Calculated properties

In2Ga5P5Sb2 (space group R3m) | HSE06 | calculated smallest direct gap: 0.358 eV
Cd$_6$S$_5$Se (space group P31m) | B3PW91 | calculated smallest direct gap: 2.391 eV
Hf2TiSiO8 (space group P2/m) | optB88-vdW | calculated smallest direct gap: 2.159 eV
Ca2GeF8 (space group C2/m) | GW (G0W0 from PBEsol) | calculated smallest direct gap: 9.807 eV
BaTaSbO$_6$ (space group P312) | HSE06 | calculated smallest direct gap: 4.430 eV | median energy of the optical transitions: 10.64 eV
BiAs$_7$Te$_{12}$ (space group Pm) | r²SCAN+D3(BJ)+SOC (remark: doubtful: the gap is so narrow that the bands may be crossed or inverted) | calculated smallest direct gap: 0.295 eV
Ba3ZnSe4 (space group R-3c), +1.6% uniaxial strain along [0001], other dimensions held | HSE06 | calculated smallest direct gap: 2.786 eV | median energy of the optical transitions: 6.484 eV
C10HgMn2O10 (space group P-1) | CAM-B3LYP | calculated smallest direct gap: 6.785 eV
Cd$_4$Mg$_3$S$_2$Se$_5$ (space group R3m), biaxially strained by -1.2% in the (11$\bar{2}$0) plane | r2SCAN | calculated smallest direct gap: 0.871 eV
Ag$_4$SnSiS$_6$ (space group Cm), +4.5% [100]/[010] shear strain | HSE06 | calculated smallest direct gap: 1.105 eV | energy relative to the unstrained cell: 2.520 meV/atom | shear stress: 0.778 GPa
kesterite Cu2ZnSnSe4 (space group I-4) | r²SCAN+rVV10 (remark: doubtful: the gap is so narrow that the bands may be crossed or inverted) | calculated smallest direct gap: 0.063 eV; vs experimental value: band gap = 0.95 eV (tetragonal (kesterite or stannite), 300 K, spectroscopic ellipsometry)
Cu2ZnSnS4 (space group I-4), -3.6% uniaxial strain along [110] | HSE06 | calculated smallest direct gap: 1.450 eV | energy relative to the unstrained cell: 7.373 meV/atom | uniaxial stress, positive in tension: -3.134 GPa
HfS2 (space group P-6m2) | evGW@r²SCAN | calculated smallest direct gap: 2.196 eV | median energy of the optical transitions: 6.868 eV
UCu$_2$P$_2$O$_{10}$ (space group C2/m) | HSE06 | calculated smallest direct gap: 4.015 eV | largest spin moment on one atom: 0.788 μB
C$_4$H$_6$N$_6$Se$_3$ (space group C2/c) | r²SCAN+rVV10 | calculated smallest direct gap: 1.351 eV
LuCuO$_2$ (space group R$\bar{3}$m) | vdW-DF-C09 | calculated smallest direct gap: 2.786 eV